Computed values

1. KLuS2 (P63/mmc, No. 194): DFT (PBEsol) theoretical smallest direct gap 2.970 eV
2. C5H3BrN2O2 (P1), at 4 GPa: HSE06+D3 theoretical smallest direct gap 3.196 eV, hole mass (harmonic mean over directions) 2.081 m_e
3. C30H36Br2N2O4 (P-1, No. 2): rVV10 theoretical smallest direct gap 1.765 eV
4. ordered AlGeTe0.75S0.25 (Pm, No. 6): HSE06+D3(BJ) theoretical smallest direct gap 1.331 eV
5. C6H6N4O2 (P-1, No. 2), ε_biax = +1% in the (100) plane: HISS theoretical smallest direct gap 4.704 eV
6. KAuS2 (Cmcm, No. 63): r2SCAN meta-GGA theoretical smallest direct gap 1.477 eV
7. SnPt2S4Se2 (P3m1, No. 156): HSE06+D3 theoretical smallest direct gap 1.720 eV
8. Pb3SSeTe (Imm2), on the lattice of Sn3SSeTe: GW (G₀W₀@r2SCAN) theoretical smallest direct gap 0.507 eV
9. ilmenite-type AgSbO3: r2SCAN meta-GGA theoretical smallest direct gap 0.585 eV [measured: AgSbO3 (Fd-3m): band gap = 2.3 eV (powder, spectroscopic ellipsometry)]
10. C18H16Cl2N4Pd (P-1): EV93 theoretical smallest direct gap 2.575 eV
11. PSF3 (Pmn21, No. 31): HSE06+D3 theoretical smallest direct gap 6.128 eV, hole mass (harmonic mean over directions) 2.210 m_e
12. CaSbS3 (R-3, No. 148): DD-RSH-CAM theoretical smallest direct gap 3.051 eV
13. C6Br6 (P21/c, No. 14): HSE06+D3 theoretical smallest direct gap 3.675 eV, hole mass (harmonic mean over directions) 2.268 m_e
14. CFN (Imm2, No. 44), under 3 GPa: rSCAN theoretical smallest direct gap 6.246 eV
15. PbZn3S2Se2 (Pmm2, No. 25): r2SCAN+rVV10 theoretical smallest direct gap 1.812 eV
16. tetragonal YNbO4 (I41/a), at 1.5 GPa: DFT (PBEsol) theoretical smallest direct gap 4.018 eV [measured: YNbO4 (monoclinic fergusonite, C2/c) at ambient pressure: band gap = 4.55 eV (powder, UV-vis diffuse reflectance)]